Simulation summary

PdNiSi2, (010) film, about 11 Å thick (on the ordered crystal's own axes) by PBEsol -> lattice constant a 3.387 Å, lattice constant b 5.828 Å, mean distance to the nearest neighbour 2.332 Å, height between the outermost atoms 9.539 Å
Ta2Se [P4/nmm, tetragonal] by r2SCAN+D3(BJ) -> lattice constant a 3.367 Å, lattice constant c 9.910 Å; vs lab value: a = 3.375, c = 9.832 Å
InGa3P4 [R3m, rhombohedral] by PBE -> lattice constant a 3.971 Å, lattice constant c 39.02 Å
chalcopyrite CuGaTe2, point defect Co_{Cu}, +1.6% (001) epitaxial strain, dopant fraction 1/8 by PBE -> lattice constant a 6.193 Å, lattice constant c 11.95 Å, mean distance from the doped site to its 4 nearest neighbours 2.542 Å, change in volume per atom -0.044 %
GeSi9 [R3m, rhombohedral], point defect As_{Si} (site 9 of 9), 1 out of 36 by LDA -> lattice constant a 3.846 Å, mean distance from the doped site to its 4 nearest neighbours 2.419 Å, change in volume per atom 0.028 %
C15 MgCu2 by PBE -> lattice constant a 7.058 Å; vs lab value: a = 7.05 Å (cubic Laves, MgCu2 type)
Cu2O [Pn-3m] by PBE -> lattice constant a 4.325 Å; vs lab value: a = 4.25 Å
In2AlGaO6 [Cm, monoclinic] by PBEsol (remark: doubtful) -> lattice constant a 12.08 Å
Ti2Sn2S5Te3 [Pm, monoclinic], point defect Cl_{S} (site 4 of 5), 10% Cl-doped by PBE+D3(BJ) -> lattice constant a 6.566 Å, lattice constant b 3.630 Å, lattice constant c 12.20 Å, mean distance from the doped site to its 3 nearest neighbours 2.724 Å, change in volume per atom 2.081 %
Cd4Se3Te [P3m1], P substituting for Se (site 1 of 3), under +2.4% of biaxial strain in the (0001) plane, 1 in 12 by PBE -> lattice constant a 4.568 Å, lattice constant c 14.28 Å, mean distance from the doped site to its 4 nearest neighbours 2.565 Å, change in volume per atom -0.174 %
W3MoSi8 [P2/m] by PBEsol -> lattice constant a 4.516 Å, lattice constant b 4.526 Å, lattice constant c 7.833 Å
BaSr2Ti3O9 [P-3m1, trigonal], point defect Cl_{O} (site 2 of 2), 1 out of 18 by r2SCAN -> lattice constant a 5.688 Å, lattice constant c 6.926 Å, mean distance from the doped site to its 2 nearest neighbours 2.415 Å, change in volume per atom 4.377 %
Ga2SeS [Pmn21, orthorhombic] by PBEsol -> lattice constant a 3.761 Å, lattice constant b 9.883 Å, lattice constant c 4.548 Å, density 4.921 g/cm³, mean distance to the nearest neighbour 2.410 Å, shortest distance between two atoms 2.347 Å
Mo2S3Se [P3m1, trigonal], point defect P_{Se}, 1 out of 4 by rev-vdW-DF2 -> lattice constant a 3.205 Å, lattice constant c 12.27 Å, mean distance from the doped site to its 3 nearest neighbours 2.416 Å, change in volume per atom -1.478 %
Ga2PSb [P-4m2], Sn substituting for Sb, 12.5% Sn by PBE -> lattice constant a 4.126 Å, lattice constant c 5.906 Å, mean distance from the doped site to its 4 nearest neighbours 2.602 Å, change in volume per atom -0.104 %
HgZn5Se2Te4 [P3m1, trigonal] by PBEsol -> lattice constant a 4.241 Å, lattice constant c 20.92 Å
SnGeSiN4 [Cm, monoclinic] by PBE -> lattice constant a 10.29 Å, lattice constant b 5.994 Å, lattice constant c 5.959 Å
Ga3AlP4 [P-4m2, tetragonal], point defect Zn_{Ga} (site 1 of 2), 8.33% Zn-doped by PBEsol -> lattice constant a 3.837 Å, lattice constant c 10.94 Å, mean distance from the doped site to its 4 nearest neighbours 2.339 Å, change in volume per atom -0.241 %
Hf2Nb2C2PN [I4/mmm, tetragonal] by r2SCAN -> lattice constant a 4.729 Å, lattice constant c 9.278 Å
GeSi3 [R3m], As substituting for Ge, under +4.5% of biaxial strain in the (0001) plane ({111} on the underlying cubic axes), 6.25% As by PBE -> lattice constant a 4.096 Å, lattice constant c 18.82 Å, mean distance from the doped site to its 4 nearest neighbours 2.512 Å, change in volume per atom -0.362 %
WRu3O8 [R-3, rhombohedral], point defect F_{O} (next to 3 Ru), 6.25% F-doped by PBEsol -> lattice constant a 6.873 Å, lattice constant c 8.504 Å, mean distance from the doped site to its 3 nearest neighbours 2.083 Å, change in volume per atom 0.877 %
Rb3Mn2Cl7 [I4/mmm, tetragonal] by PBE -> lattice constant a 5.097 Å, lattice constant c 26.36 Å; vs lab value: a = 5.089, c = 26.146 Å (diffraction)
GaAlN2 [P3m1, trigonal], point defect Ge_{Al} (site 2 of 3), 1 out of 12 by r2SCAN -> lattice constant a 3.157 Å, lattice constant c 15.34 Å, mean distance from the doped site to its 4 nearest neighbours 1.946 Å, change in volume per atom 1.127 %
WMoTe4 [P-6m2, hexagonal], point defect Sc_{Mo}, 1 out of 4 by r2SCAN+rVV10 -> lattice constant a 3.597 Å, lattice constant c 14.16 Å, mean distance from the doped site to its 6 nearest neighbours 2.840 Å, change in volume per atom 2.482 %